DFT results

ordered Mg0.5Zn0.5S [R3m] by DFT (r2SCAN) → V/N 21.0 Å^3/atom
rock-salt ScN [Fm-3m] by PET-MAD-S 1.6 (machine-learned potential) → V/N 11.2 Å^3/atom; vs measured: volume = 10.94 Å³/atom (diffraction)
SnPbCs2Br6 [P4/mmm] by revPBE+D3(BJ) → V/N 40.1 Å^3/atom
Hf2SiSn [P21/m] by PET-MAD-S 1.6 (machine-learned potential) → V/N 19.7 Å^3/atom